When TiCo2Sn in Fm-3m (on the lattice of HfCo2Sn) is calculated with DFT (PBEsol), the electronic DOS in a window of about ±0.2 eV centered on the Fermi energy is 0.334 states/eV per atom, the average electron speed at the Fermi level is 3.170 10⁵ m/s, the spin polarisation in the vicinity of the Fermi level is 68.95 % and the largest atomic spin magnetic moment is 1.069 Bohr magnetons. Measurements on unstrained TiCo2Sn (Fm-3m) find an ordered moment of 1.03 μB (for Co, Moment per Co).
We ran HSE06 hybrid DFT on the Mn-Co-Tl compound Mn2Co3Tl in No. 65 (remark: doubtful: it relaxed to a cell whose proportions differ from the given one's by over 8%) and found that its electronic DOS in a window of about ±0.2 eV centered on the Fermi energy is 0.289 states/eV per atom, its spin polarisation in the vicinity of the Fermi level is -16.11 % and its largest atomic spin magnetic moment is 4.141 Bohr magnetons.
We ran DFT (PBEsol) on the potassium platinum arsenide KPt2As2 in No. 139 (on the lattice of KCo2As2) and found that its electronic DOS in a window of about ±0.2 eV centered on the Fermi energy is 0.302 states/eV per atom, its isotropically averaged Drude plasma energy is 3.761 eV, its in-plane Drude plasma frequency is 3.418 eV, its c-axis unscreened plasma energy is 4.367 eV, its orientationally averaged ρλ figure of merit is 21.70 10⁻¹⁶ Ω m² and its basal-plane resistivity scaling figure of merit (ρ_0λ) is 25.69 10⁻¹⁶ Ω m².
When ZnAgAu2Zr2Mg2 in No. 115 is calculated with r2SCAN+SOC, the electronic DOS in a window of about ±0.2 eV centered on the Fermi energy is 0.269 states/eV per atom.
We ran optB86b-vdW on Heusler GaMnCo2 (-0.8% uniaxial strain along [110]) and found that its electronic DOS in a window of about ±0.2 eV centered on the Fermi energy is 0.574 states/eV per atom, its average electron speed at the Fermi level is 1.857 10⁵ m/s, its spin polarisation in the vicinity of the Fermi level is 74.60 % and its largest atomic spin magnetic moment is 2.677 Bohr magnetons. When unstrained GaMnCo2 (L21, Fm-3m) is measured, the ordered moment is 3 μB (for Mn).
When tetragonal IrV (+5.4% shear strain between [110] and [001]) is calculated with PBEsol+D3(BJ)-ATM, the electronic DOS in a window of about ±0.2 eV centered on the Fermi energy is 1.055 states/eV per atom, the average electron speed at the Fermi level is 4.565 10⁵ m/s, the strain-induced change in total energy is 21.50 meV atom⁻¹ and the shear component of the stress tensor is 9.631 GPa.
When the Hf-Nb-Mo compound HfNbMo2 in No. 6 (on the lattice of TiNbMo2) is calculated with DFT-LDA, the electronic DOS in a window of about ±0.2 eV centered on the Fermi energy is 0.879 states/eV per atom and the average electron speed at the Fermi level is 4.918 10⁵ m/s.
We ran MS2 on MoTiSi3C5 in No. 156 (+2% biaxial strain in the (0001) plane, other dimensions held) and found that its electronic DOS in a window of about ±0.2 eV centered on the Fermi energy is 0.307 states/eV per atom.